Calculated properties

* AuLi2 (Pnma): LDA density of states within about 0.4 eV of the Fermi level 0.315 states/eV per atom
* TiCr2RuC2 (P6_3/mmc, #194): PET-OMat-S (machine-learned potential) (remark: without LO-TO splitting) highest zone-center phonon 692 cm-1
* Ni3AgIn2Bi (Cm, #8): r2SCAN volume 18 Å³/atom
* TiNbBi (P4/nmm, #129): HSE06 volume 19 Å³/atom
* C2F6Te (P2_1/m, #11): optB88-vdW (remark: doubtful: it includes the strain energy of another functional's geometry) formation energy -1.2 eV/atom
* Cs2NaLi2Br5 (P-1, #2): HSE06 (remark: doubtful: it includes the strain energy of another functional's geometry) energy relative to the C2/m order 30.00 meV/atom
* Ba3HfZr2As6 (C2/m), on the lattice of Ba3HfZr2P6: PBEsol density of states within about 0.4 eV of the Fermi level 0.231 states/eV per atom, shear modulus (Hill average) 43.99 GPa, Young's modulus (Hill average) 114.3 GPa, Poisson's ratio (Hill average) 0.299, longitudinal speed of sound in a polycrystal 4.644 km/s, transverse speed of sound in a polycrystal 2.485 km/s
* CoNi2Pd2Cu3 (P4mm): PET-OMat-S (machine-learned potential) volume 12 Å³/atom
* barysilite-type Pb3Si2O7: HSE06 theoretical smallest direct gap 3.512 eV
* Pd5Ag2Te (I4mm, #107), +1.2% uniaxial strain along [001]: HSE06 density of states within about 0.2 eV of the Fermi level 0.262 states/eV per atom, energy relative to the unstrained cell 0.650 meV/atom, uniaxial stress, positive in tension 0.900 GPa
* Sn8S4SeTe3 (C2/m), +2% uniaxial strain along [001]: r2SCAN lattice constant a 14.04 Å, lattice constant b 4.260 Å, lattice constant c 15.16 Å, density 5.741 g/cm³, mean distance to the nearest neighbour 2.919 Å, shortest distance from S to its first shell of neighbours 2.851 Å
* RbFeGaF6 (P312, #149), +1.2% shear strain between [0001] and [1-100]: MACE-MPA-0 (machine-learned potential) energy relative to the unstrained cell 0.090 meV/atom, shear stress 0.136 GPa
* Sc5CoGa4 (P4/mmm, #123), -3% biaxial strain in the (001) plane: PBEsol volume 17 Å³/atom
* LuAuAg (I4mm, #107): HSE06 elastic constant C13 67.13 GPa, elastic constant C33 182.8 GPa, elastic constant C44 43.42 GPa, Poisson's ratio (Hill average) 0.306, longitudinal speed of sound in a polycrystal 3.421 km/s, transverse speed of sound in a polycrystal 1.807 km/s
* Hg4S2SeTe (P-4m2, #115): PBEsol formation energy -0.2 eV/atom
* Mg2GaAl3O8 (R3m), -1.2% biaxial strain in the (10-10) plane: DD-RSH-CAM theoretical band gap 7.7 eV
* In2H2FBr3 (P3m1, #156): HSE06+D3 theoretical band gap 1.7 eV
* YCuGa (C2/m, #12): PBEsol bulk modulus 91 GPa
* Ru6Al4SiGe (C2/m, #12), -0.5% uniaxial strain along [100]: PBEsol density of states within about 0.4 eV of the Fermi level 0.562 states/eV per atom, energy relative to the unstrained cell 0.345 meV/atom, uniaxial stress, positive in tension -1.635 GPa
* HfWSe4 (P2/m, #10), +0.75% biaxial strain in the (001) plane: r²SCAN+rVV10 volume 23 Å³/atom
* Pb3MgO (Pm-3m, #221): PBEsol bulk modulus 56 GPa
* TeOI2 (Pmmn, #59): GW (G0W0 from HSE06) theoretical smallest direct gap 2.419 eV
* SiO2 (P21/c): r2SCAN theoretical smallest direct gap 6.430 eV [measured: SiO2 (P42/mnm): optical gap 8.75 eV (single crystal, 290 K, optical absorption threshold)]
* Mn2MoSeTe5 (Cm): r²SCAN+rVV10 (remark: doubtful) formation energy -0.3 eV/atom